Crystal & Symmetry & System & Functional & Remark & Result & experimental value \\
\hline
stibnite antimony sulfide & - & - & revPBE+D3 & - & calculated minimum direct energy gap 1.05 eV & smallest direct gap = 1.72 eV (single crystal, direct, optical absorption) \\
orthorhombic CsHoZnTe3 & #63 & at the r2SCAN+rVV10 geometry & LAK & 4f levels left out & calculated bandgap energy 1.81 eV & band gap = 2.12 eV (orthorhombic, approximate) \\
zinc-blende InP & F-43m & - & DFT (PBE) & - & top Γ-point phonon frequency ν_max with the long-range dipole-dipole (LO-TO) correction 320 cm^-1; longitudinal-optical (LO) phonon frequency at the Brillouin zone center 320 cm^-1 & zone-centre LO phonon = 349 cm⁻¹ (seen by magnetophonon resonance in GaInAs-InP superlattice) \\
hexagonal Gd5Si3 & #193 & - & BEEF-vdW & - & V/N 25.8 Å³ per atom & volume = 25.19 Å³/atom (diffraction) \\
cubic silver orthophosphate & - & r2SCAN-optimized structure & CAM-B3LYP & - & calculated bandgap energy 4.99 eV & - \\
BiMnO3 & C2/c & - & BLYP & - & top Γ-point phonon frequency ν_max with the long-range dipole-dipole (LO-TO) correction 585 cm^-1 & - \\
cubic lithium hydride & #225 & r2SCAN-optimized structure & r2SCAN with independent particles and HSE06's gap, at long wavelengths & - & optical refractive index 1.91; optical anisotropy Δn 0.000 & refractive index = 1.9847 (at 589.2 nm, 298 K, prism refraction) \\
fluorite-type AuGa2 & - & - & r2SCAN meta-GGA & - & formation energy -0.23 eV per atom & - \\
Y5Sn3 & P63/mcm & - & HSEsol & - & a-axis lattice constant 8.869 Å; c lattice constant 6.507 Å & a = 8.902, c = 6.536 Å (hexagonal, hP16) \\
trigonal dichromium nitride & #162 & - & DFT (PBE) & - & Cr spin moment 0.91 Bohr magnetons & - \\
Cu2Sb-type dimanganese antimonide & - & - & HSEsol & - & total magnetic moment per atom 0.30 μB/atom & saturation moment per atom = 0.553 μB (polycrystal, SQUID magnetometry) \\
monoclinic CDP & #11 & - & DFT (PBE) & - & calculated bandgap energy 5.08 eV & - \\
zinc-blende GaP & F-43m & - & OFR2 & - & isotropic modulus of rigidity 54.4 GPa; isotropic Young's modulus 136 GPa; ν (polycrystalline) 0.248; elastic stiffness constant C11 141 GPa; elastic stiffness constant C12 64.6 GPa; elastic stiffness constant C13 64.6 GPa & shear modulus = 56.5 GPa, Young's modulus = 140 GPa, Poisson's ratio = 0.305 (298 K), C11 = 138.2 GPa (single crystal, 300 K), C12 = 62.5 GPa (cubic, single crystal) \\
benitoite (BaTiSi3O9) & - & - & DFT-LDA & - & K0 125 GPa & bulk modulus = 117.9 GPa (benitoite, low-pressure hexagonal, single crystal, single-crystal X-ray diffraction compression) \\
hexagonal InGaO3 & - & - & r2SCAN0 & - & formation energy -2.01 eV per atom & - \\
AlSb & F-43m & - & r2SCAN+D3 & - & Γ-point TO mode frequency 319 cm^-1 & zone-centre TO phonon = 39.5 meV (single crystal, 300 K, p-type, infrared reflectivity) \\
scheelite yttrium lithium fluoride & - & r2SCAN-optimized structure & r2SCANh & - & calculated bandgap energy 9.98 eV & optical gap = 10.7 eV (single crystal, reflection spectra) \\
orthorhombic Ga2Sn2S5 & #33 & r2SCAN-optimized structure & HSE06 with spin-orbit coupling & - & calculated bandgap energy 2.26 eV & Ga2Sn2S5 (orthorhombic): band gap = 2.02 eV \\
strontianite (SrCO3) & Pnma & - & PBE+D3 & - & V/N 13.0 Å³ per atom & volume = 12.84 Å³/atom (diffraction) \\
rhombohedral cobalt(II) titanate & #148 & - & HSEsol & the highest polar mode's & Γ-point TO mode frequency 709 cm^-1 & - \\
RbCuZrS3 & Cmcm & - & B3LYP & - & calculated minimum direct energy gap 1.98 eV & band gap = 1.44 eV (diffuse reflectance) \\
GdN & Fm-3m & - & DFT (PBE) & - & a-axis lattice constant 4.984 Å & a = 4.98 Å (rocksalt) \\
orthorhombic potassium triniobate & #63 & - & vdW-DF3-opt2 & - & V/N 15.1 Å³ per atom & volume = 14.91 Å³/atom (diffraction) \\
cubic strontium fluoride & - & - & optB88-vdW & - & calculated minimum direct energy gap 6.90 eV & - \\
zinc blende cuprous bromide & - & - & MS2 & - & K0 48 GPa & bulk modulus = 36.6 GPa (powder, high-pressure neutron diffraction) \\
rock-salt LiCl & Fm-3m & - & r2SCAN0 & - & Debye temperature 440 K & Debye temperature = 422 K \\
cotunnite-type SnCl2 & Pnma & - & PBE+D3 & - & V/N 26.1 Å³ per atom & volume = 26.49 Å³/atom (diffraction) \\
monoclinic RbBiGeS4 & #14 & - & revPBE & - & formation energy -0.62 eV per atom & - \\
AgBiP2S6 & P-1 & - & r2SCANh & - & V/N 23.1 Å³ per atom & volume = 21.67 Å³/atom (293 K, diffraction) \\
tetragonal cerium orthovanadate & #141 & - & revPBE+D3 & - & formation energy -2.84 eV per atom & - \\
TiAu2 & I4/mmm & - & RPBE & in its own antiferromagnetic order & total magnetic moment per atom 0.00 μB/atom & - \\
cubic SmRh2 & #227 & - & PET-OMat (a learned potential that was trained on PBE), at its own relaxed structure and not DFT's & - & formation energy -0.69 eV per atom & formation enthalpy = -197 kJ/mol (by direct synthesis calorimetry) \\